WNi2 in Immm, +1% biaxial strain in the (001) plane; HSE06; lowest zone-centre optic mode frequency (negative when imaginary) 135.3 cm^-1
Sr2Sb2O7 in Imma, -2.4% biaxial strain in the (001) plane; HLE17; computed band gap 2.17 eV [experiment: Sr2Sb2O7 (Imma): optical gap 4.3 eV (from a Tauc plot, at an unstated temperature, by diffuse reflectance, on a powder)]
Si4C3Ge in P-43m, -3% biaxial strain in the (001) plane; PBEsol; energy relative to the unstrained structure 22.26 meV atom⁻¹; mean biaxial stress (tension positive) -9.795 GPa
SrGeSb2O8 in C2/m; CAM-B3LYP; volume 14.6 Å^3/atom
La4Y2O9 in P-3m1; PBEsol; C13 90.95 GPa; C33 146.4 GPa; C44 69.57 GPa; Voigt-Reuss-Hill Poisson ratio ν_VRH 0.361; longitudinal sound velocity vl (polycrystalline) 5.351 km s⁻¹; aggregate shear-wave velocity VS 2.498 km s⁻¹
Ta2GeC in R3m; r2SCAN+rVV10; volume 14.0 Å^3/atom
HfRh2Zn in Fm-3m; SCAN; E_form -0.94 eV atom⁻¹
Tl4H3F in I4/mmm, on the lattice of K4H3F; r2SCAN+SOC; density of electronic states g(E) within roughly 0.2 eV on either side of the Fermi level 0.128 states/eV per atom
BS in P-3m1; PBEsol0; computed direct band gap 4.921 eV
ordered KIn0.5Ga0.5H2 in Amm2; PBEsol; lowest zone-centre optic mode frequency (negative when imaginary) 73.99 cm^-1
SrNi2Si2 in I4/mmm, -3.6% biaxial strain in the (001) plane; PBEsol; volume 15.7 Å^3/atom
wurtzite CdS in P63mc, +1% uniaxial strain along [0001]; r2SCAN+D3(BJ)-ATM; computed direct band gap 1.627 eV [experiment: unstrained CdS (wurtzite, P63mc): band gap 2.42 eV (at Γ)]